compound & space group & case & functional & remark & result & experiment \\
\hline
zirconium tin fluoride (ZrSnF₆) & P2/c, no. 13 & - & derived from perturbation theory for the dielectric response (r2SCAN) & - & maximum refractive index n over all polarization directions 1.79; largest principal Born effective charge of Zr 5.49 e & - \\
Na3Ir4As4 & I-43m & - & DFT (r2SCAN) & - & formation energy per atom -0.42 eV/atom & - \\
LiRh₂AgBi₂ intermetallic & P-3m1, no. 164 & - & DFT-PBE & - & density 10.83 g cm⁻³; decomposition energy (negative if stable) 77 meV atom⁻¹; cohesive energy Ec 3.58 eV/atom; density of states at the Fermi energy 0.52 per eV per atom & - \\
NiZnAl₂ intermetallic & Fm-3m, no. 225 & - & DFT (r2SCAN) & - & net magnetization 0.00 μB/atom & - \\
NaAu₄Hg intermetallic & F-43m, no. 216 & - & DFT (r2SCAN) & - & volume per atom 20.0 A^3/atom & - \\
magnesium scandium aluminum oxide (MgScAlO₄) & R3m, no. 160 & temperature: 300 & Boltzmann equation in PET-MAD, on a structure that the potential relaxed and DFT didn't & - & Tr(κL)/3 at 300 K (BTE, ML interatomic potential) 18.81 W/(m K); MLIP-BTE lattice thermal conductivity κL in the best-conducting direction at 300 K 20.42 W/(m K); Boltzmann-transport lattice thermal conductivity κl along the poorest-conducting direction at 300 K from a machine-learned force field 15.59 W/(m K); anisotropy factor κ_lat(max)/κ_lat(min) at T = 300 K from the BTE with MLIP force constants 1.31; mean phonon thermal conductivity κph at 300 K for isotopically pure material (Boltzmann transport, machine-learned force field) 18.93 W/(m K); average phonon linewidth-to-frequency ratio at 300 K from the Boltzmann transport equation with a machine-learned interatomic potential 1.7 % & MgScAlO4 (R-3m): thermal conductivity 6.2 W/(m K) (295 K, dc heated bar) \\
Dy2InGe2 & P4/mbm & - & DFT (r2SCAN) & 4f moments left out & net magnetization 0.00 μB/atom & - \\
tetragonal thallium monoselenide & - & - & r2SCAN+rVV10 & - & volume per atom 28.3 A^3/atom & volume 28.02 Å³/atom (diffraction) \\
indium(I) bromide & Fm-3m, no. 225 & - & DFT (r2SCAN) & - & density 4.44 g cm⁻³; cohesive energy Ec 2.58 eV/atom & InBr (orthorhombic, Cmcm): density 4.96 g/cm³ (298 K) \\
tellurium monoiodide & R-3m, no. 166 & - & DFT (r2SCAN) & - & formation energy per atom -0.04 eV/atom & TeI (α, P-1): formation enthalpy -7.91 kJ/mol, or -0.041 eV/atom (298.15 K, e.m.f.) \\
HZO & Pc, no. 7 & - & DFT (r2SCAN) & without LO-TO splitting & maximum zone-center phonon frequency (no LO-TO splitting) 732 1/cm & - \\
KPCl₆ & R-3, no. 148 & - & r2SCAN+rVV10 & - & density 2.45 g cm⁻³; decomposition energy (negative if stable) 33 meV atom⁻¹; cohesive energy Ec 2.70 eV/atom & - \\